Simulation summary

When S1 Se3 Sn5 Te1 (I4mm) (uniaxial strain ∥ [001]: -1%) is calculated with SOGGA11, the cell volume per atom is 25.9 Å³ per atom.
We ran EAM (force field) on Au8 Ni1 (I4/mmm) (uniaxial strain ∥ [100]: -2%) and found that its cell volume per atom is 16.3 Å³ per atom.
We ran GGA-PBEsol on Cs6 O1 Se2 (P-3m1) and found that its cell volume per atom is 37.0 Å³ per atom.
We ran r²SCAN on Mo7 Nb3 (C2/m) and found that its cell volume per atom is 16.3 Å³ per atom.
We ran PET-OMat-S (machine-learned potential) on Hf4C2AsS (P-6m2) (-1% uniaxial strain along [0001]) and found that its cell volume per atom is 15.4 Å³ per atom.
When C2 Li1 O2 (C2/m) is calculated with DFT-LDA, the cell volume per atom is 10.4 Å³ per atom.
When L12 Pt3Ge (Pm-3m) is calculated with rVV10, the cell volume per atom is 16.2 Å³ per atom.
We ran HSE on In2 O6 Sn1 Sr1 (R-3) (+1% isotropic strain within the (0001) plane) and found that its cell volume per atom is 15.8 Å³ per atom.
When C18H12N4 (P-1) (external pressure of 2 GPa) is calculated with PET-OMAD-S+D3(BJ) (machine-learned potential), the cell volume per atom is 9.0 Å³ per atom. Experimentally, C18H12N4 (P-1) at ambient pressure has a volume of 11.19 Å³/atom (295 K, diffraction).
When Al1 Mg3 O6 Sc1 (R3m) is calculated with GGA-PBEsol, the cell volume per atom is 11.2 Å³ per atom.
We ran AM05 on NaH (Fm-3m) and found that its cell volume per atom is 14.2 Å³ per atom. As measured, it has a volume of 14.53 Å³/atom (diffraction).
We ran PET-OMat-S (machine-learned potential) on Co2Ga2Sn (P-3m1) and found that its cell volume per atom is 15.4 Å³ per atom.
We ran r²SCAN on Ni1 Re1 Sn1 (F-43m) and found that its cell volume per atom is 17.2 Å³ per atom.
We ran r²SCAN+SOC on ScRhSn (Pnma) and found that its cell volume per atom is 19.4 Å³ per atom.
When C22H12S4 (P-1) (external pressure of 3 GPa) is calculated with r²SCAN+rVV10, the cell volume per atom is 9.4 Å³ per atom. Experiment gives C22H12S4 (P-1) at ambient pressure a volume of 10.92 Å³/atom (93 K, diffraction).
We ran DFT-LDA on AuS (P21/c) (remark: doubtful: it relaxed to a cell whose proportions differ from the given one's by over 8%) and found that its cell volume per atom is 18.5 Å³ per atom.